Q: What does DFT (LDA) give for the (100) face of stishovite (SiO$_{2}$) (film thickness 6.3 Å)?
A: The calculated band gap is 4.69 eV.
Experiment gives bulk SiO2 (P42/mnm) an optical gap of 8.75 eV (single crystal, 290 K, optical absorption threshold).

Q: What does DFT-r2SCAN give for Li substituting for Pd (site 3 of 4) in TiPd9Al2 in P4/mmm (1 in 36)?
A: The substitution energy is -0.48 eV.

Q: What does DFT-r2SCAN give for the (001) surface of SrCu2In5 in C2/m (4.0 Å film)?
A: The surface energy σ is 0.78 J/m^2.

Task: estimate the DFT-HSE06 result for AlNdSi$_{2}$ in P$\bar{3}$m1.
Answer: calculated band gap 0.00 eV

Task: estimate the DFT-HSE06 result for Fe replacing Ga (site 1 of 3) in AlGa$_{7}$As$_{8}$ in Fmm2 (1/21 substitution).
Answer: calculated maximum bandgap in the neighbourhood of the Fermi energy 1.110 eV, calculated HOMO-LUMO energy gap ΔE$_{HL}$ 1.110 eV, net spin magnetic moment per cell 5 μ_B and maximum local spin moment 3.785 μ_B

Task: estimate the PET-MAD-S 1.6 (machine-learned potential) result for CuRu$_{4}$Nb$_{3}$ in I4/mmm.
Answer: c$_{44}$ 80.24 GPa, Poisson's ratio (Voigt–Reuss–Hill average) 0.309, longitudinal sound speed in the polycrystalline material 5.535 km/s, transverse sound velocity v$_{t}$ of the polycrystalline aggregate 2.910 km/s and Debye characteristic temperature from elastic data 391.6 K

Task: estimate the DFT-PBEsol result for RuNb$_{3}$Ta$_{5}$ in Imm2.
Answer: near-Fermi-level density of states (DOS, window half-width ≈ 0.4 eV) 0.988 states/eV per atom and mixing energy relative to Ta$_{8}$Ru and Nb$_{8}$Ru in the I4/mmm structure 5.044 meV per atom

Task: estimate the r²SCAN+SOC result for PdPtSc$_{2}$ in Fm$\bar{3}$m.
Answer: near-Fermi-level density of states (DOS, window half-width ≈ 0.4 eV) 0.598 states/eV per atom

Task: estimate the DFT-r2SCAN result for SnPtSc$_{2}$ in P2$_{1}$/m.
Answer: lattice parameter a 5.720 angstrom, length of lattice vector b 4.415 angstrom and c 7.116 angstrom

Task: estimate the DFT-r2SCAN result for Hf replacing Al (6-fold site) in δ-Al$_{3}$Pd$_{2}$ (1/27 substitution).
Answer: substitution energy 1.02 eV

Task: estimate the DFT-PBEsol result for AlZnBaSi$_{2}$ in I$\bar{4}$m2.
Answer: heat of formation -0.31 eV atom⁻¹

Task: estimate the DFT-HSE06 result for the (110) AlCsSe$_{2}$ surface in Ama2 (film thickness 11.0 Å).
Answer: average nearest-neighbour interatomic distance 2.635 angstrom and minimum interatomic distance 2.206 angstrom

Q: What does DFT-PBEsol give for a neutral Cl vacancy defect in BiMnCsCl$_{6}$ in P312 (relative to the pure elements, supercell of 27 atoms)?
A: The formation energy is 2.75 eV.

Task: estimate the MACE-MPA-0 (machine-learned potential) result for Pt$_{5}$Rh$_{6}$Ta in Cmmm.
Answer: arithmetic mean of the Voigt and Reuss shear moduli 112.5 GPa, Young's modulus E in the Hill approximation 296.1 GPa, Poisson's ratio (Voigt–Reuss–Hill average) 0.316, longitudinal sound speed in the polycrystalline material 5.057 km/s, transverse sound velocity v$_{t}$ of the polycrystalline aggregate 2.622 km/s and Debye characteristic temperature from elastic data 354.3 K

Task: estimate the HISS result for the (110) Zn$_{12}$CoMg surface in C2/m (film thickness 11.7 Å).
Answer: calculated band gap 0.00 eV

Q: What does SOGGA give for Ga$_{6}$AsP$_{4}$Sb in P1 (remark: doubtful: it includes the strain energy of another functional's geometry)?
A: The mixing energy relative to Ga$_{6}$P$_{5}$Sb and Ga$_{6}$As$_{5}$Sb in the Cm structure is -0.694 meV per atom.